Computed values

formula & space group & functional & remark & result & experiment \\
\hline
Ir(001) on ZrO2(−111) (baddeleyite structure) & - & r2SCAN+rVV10 & - & film–substrate separation 1.53 Å & - \\
Fm-3m RbCl(100) on Pa-3 MgSe2(100) & - & r2SCAN+rVV10 & - & separation work 0.281 J m⁻²; smallest cross-interface atomic separation 3.35 Å; interface dipole -1.14 eV & - \\
P4_2/mnm SnO2 (110) covered by Pm-3m TiRu (110) & - & r2SCAN+rVV10 & - & smallest cross-interface atomic separation 2.07 Å; interface dipole -1.31 eV & - \\
cubic LiHf3Re2 & Fd-3m, #227 & r2SCAN+rVV10 & - & work of adhesion to sapphire(0001) (r2SCAN+rVV10) 2.86 J m⁻²; wetting ratio on sapphire(0001) (r2SCAN+rVV10) 0.63 & - \\
Fm-3m Na2Te(111) on Fm-3m Rb2Te(111) & - & r2SCAN+rVV10 & - & separation work 0.243 J m⁻²; smallest cross-interface atomic separation 3.23 Å; interface dipole 0.251 eV & - \\
delta-TaN & Fm-3m & r2SCAN meta-GGA & - & ρ 15.24 g/cm3; decomposition energy (negative if stable) 397 meV per atom; cohesion energy 7.33 eV per atom; DOS(EF) 0.37 per eV per atom & density = 15.6 g/cm³ (δ, fcc); TaN (hexagonal, P-62m): cohesive energy = 7.8 eV per atom (atomization enthalpy at 298 K, thermochemical cycle) \\
W (110)–polar orthorhombic hafnia-structured ZrO2 (100) interface & - & r2SCAN+rVV10 & this method failed a lab check: a work of adhesion's change between two substrates & ideal work of separation (W_sep) 2.20 J m⁻²; W_adh (upper limit 2 × metal surface energy) 2.20 J m⁻²; contact angle θ 116 deg & - \\
Fd-3m Ca2Ta2O7 (110) with a Fm-3m BaF2 (110) overlayer & - & r2SCAN+rVV10 with HSE06 band edges & - & band offset VBM(film) − VBM(substrate) -3.13 eV; band offset CBM(film) − CBM(substrate) 1.99 eV & - \\
Fm-3m Na2S(111) on Fd-3m Si(100), fit 2 & - & r2SCAN+rVV10 & - & separation work 0.757 J m⁻²; smallest cross-interface atomic separation 2.25 Å; interface dipole -3.09 eV & - \\
GaN/AlN on Al0.3125Ga0.6875N(0001) & - & HSE06 with spin–orbit coupling & - & band offset CBM(second layer) − CBM(first layer) 1.38 eV; calculated bandgap of the first layer 3.27 eV; calculated bandgap of the second layer 5.25 eV & the interface of AlN with GaN: conduction band offset = 1.45 eV (in size, (0001) face, AlN on GaN(0001), photoemission) \\
P2_1/m PbTi3O7 (100) covered by F-43m ZnS (110) & - & r2SCAN+rVV10 & - & separation work 0.851 J m⁻²; smallest cross-interface atomic separation 1.89 Å; interface dipole 1.18 eV & - \\
Pm-3m BaMoO3 (100)/P-62m CaP (10-10) interface & - & r2SCAN+rVV10 with HSE06 band edges & this method failed a lab check: a barrier's change between two metals on one substrate & ΦBn 0.709 eV; ΦBp 0.318 eV & - \\
I4_1/amd YSi2 (001) covered by I4/mmm MoSi2 (001) & - & r2SCAN+rVV10 & - & separation work 2.40 J m⁻²; smallest cross-interface atomic separation 2.24 Å; contact potential difference 0.113 eV & - \\
Fm-3m Al(111) on Cmc21 Zn2PN3(100) & - & r2SCAN+rVV10 with HSE06 band edges & this method failed a lab check: a barrier's change between two metals on one substrate & ΦBn 1.43 eV; ΦBp 2.78 eV & - \\
P6/mmm TiB2 (10-11) covered by Fm-3m Cu (110) & - & r2SCAN+rVV10 & - & separation work 3.32 J m⁻²; smallest cross-interface atomic separation 2.03 Å; contact potential difference -0.148 eV & - \\
trigonal CuAl2SiBS7(0001) surface & P3_1, #144 & r2SCAN meta-GGA & - & surface energy per unit area 0.3 J m⁻² & - \\
P6/mmm YGa2(10-11) on Pnma CaSnO3(001) & - & r2SCAN+rVV10 & - & smallest cross-interface atomic separation 1.93 Å; interface dipole 0.611 eV & - \\
Pm-3m SrTiO3 (100) with a Fm-3m RbF (100) overlayer & - & r2SCAN+rVV10 with HSE06 band edges & - & band offset VBM(film) − VBM(substrate) -2.53 eV; band offset CBM(film) − CBM(substrate) 1.88 eV & - \\
Pm-3m ScRh3(110) on F-43m BeS(110) & - & r2SCAN+rVV10 & - & smallest cross-interface atomic separation 2.26 Å; interface dipole -0.507 eV & - \\
Pd (001)–Y2O3 (110) interface & - & r2SCAN+rVV10 & - & film–substrate separation 2.19 Å & - \\
cubic Zr6In2N(111) surface & Fm-3m, #225 & r2SCAN meta-GGA & - & surface energy per unit area 1.5 J m⁻² & - \\
F-43m GaSb (110) covered by Fm-3m Al (111) & - & r2SCAN+rVV10 & - & smallest cross-interface atomic separation 2.57 Å; interface dipole -0.228 eV & - \\
bilayer with WSSe on top of ZrSe2 & - & HSE06 with r2SCAN's spin-orbit shift & - & calculated bandgap of the bottom layer 1.08 eV; calculated bandgap of the top layer 1.90 eV & - \\
TiAl(101) on ZrO2(001) (baddeleyite structure) & - & r2SCAN+rVV10 & this method failed a lab check: a work of adhesion's change between two substrates & ideal work of separation (W_sep) 2.05 J m⁻²; W_adh (upper limit 2 × metal surface energy) 2.05 J m⁻²; contact angle θ 89.9 deg & - \\
Fm-3m ZrC (100) covered by Fm-3m Ir (111), lattice match 2 & - & r2SCAN+rVV10 & - & separation work 3.53 J m⁻²; smallest cross-interface atomic separation 2.06 Å; contact potential difference 1.48 eV & - \\
hollandite TiO2 & I4/m & r2SCAN meta-GGA & - & mean atomic volume 13 Å^3/atom & TiO2 (P42/mnm): volume = 10.39 Å³/atom (300 K, diffraction) \\
P-3m1 BaMg2Sb2 (0001) covered by Fm-3m SrS (100) & - & r2SCAN+rVV10 & - & separation work 0.771 J m⁻²; smallest cross-interface atomic separation 2.57 Å; interface dipole -1.19 eV & - \\
F-43m AlAs (110) with a Fm-3m SrF2 (110) overlayer & - & r2SCAN+rVV10 with HSE06 band edges & - & band offset VBM(film) − VBM(substrate) -6.16 eV; band offset CBM(film) − CBM(substrate) 0.927 eV & - \\
Cmcm TaB (010)/F-43m BP (110) interface, lattice match 2 & - & r2SCAN+rVV10 with HSE06 band edges & this method failed a lab check: a barrier's change between two metals on one substrate & ΦBn 1.24 eV; ΦBp 0.714 eV & - \\
Fm-3m RbF(100) on R-3m NaInSe2(10-14) & - & r2SCAN+rVV10 with HSE06 band edges & - & band offset VBM(film) − VBM(substrate) -3.48 eV; band offset CBM(film) − CBM(substrate) 2.48 eV & - \\
monoclinic Tc4N(11-1) surface & P2/m, #10 & r2SCAN meta-GGA & - & work function φ 4.6 eV & - \\
P4/nmm BaHfN2 (001) with a Pm-3m KMgF3 (100) overlayer & - & r2SCAN+rVV10 with HSE06 band edges & - & band offset VBM(film) − VBM(substrate) -5.46 eV; band offset CBM(film) − CBM(substrate) 2.20 eV & - \\